First-principles data

We ran r²SCAN+rVV10 on Rb₃YI₆ (#148) and found that its volume is 49 Å³/atom.
We ran WC on vacancy-ordered double perovskite cesium hexachlorotitanate and found that its volume is 30 Å³/atom. Measurements on it find a volume of 29.64 Å³/atom (diffraction).
When Ga4Al2As5Sb (P3m1) is calculated with B3PW91, the volume is 24 Å³/atom.
We ran DFT (PBEsol) on Mg₂CdZnSe₄ (#115) (biaxially strained by +1% in the (110) plane) and found that its volume is 26 Å³/atom.
When RuNiP (P-62m) is calculated with MACE-MPA-0 (machine-learned potential), the volume is 12 Å³/atom.
When LiNbO3-type ZnSnO3 (R3c) is calculated with TM, the volume is 11 Å³/atom.
We ran hybrid DFT (HSE06) on Ba2Bi2O2Se3 (C2/m) and found that its volume is 27 Å³/atom. When Ba2Bi2O2Se3 (P21/c) is measured, the volume is 26.45 Å³/atom (295 K, diffraction).
When TiCo2ZnGe2 (P-3m1) is calculated with DFT (PBEsol), the volume is 13 Å³/atom.
We ran r²SCAN+SOC on W₂IrRh (#25) and found that its volume is 15 Å³/atom.
We ran PET-OMAD-S (machine-learned potential) on Si2GeC (P-4m2) and found that its volume is 15 Å³/atom.
When Pb₅SnTe₆ (#12) (biaxially strained by +0.75% in the (100) plane) is calculated with N12, the volume is 34 Å³/atom.
We ran DFT (LDA) on VW (P21/m) and found that its volume is 14 Å³/atom.
We ran hybrid DFT (HSE06) on Sr₃Ga₂O₆ (#139) and found that its volume is 14 Å³/atom.
We ran r²SCAN-L on silicon disulfide (#154) (at p = 4.5 GPa) and found that its volume is 19 Å³/atom. In the lab, SiS2 (I-42d) at ambient pressure shows a volume of 21.34 Å³/atom (diffraction).
We ran HISS on Ca₃Ag₂Zn₂P₄ (#164) and found that its volume is 20 Å³/atom.
When RhCo3Al4 (P4/mmm) is calculated with PET-OMat-S (machine-learned potential), the volume is 12 Å³/atom.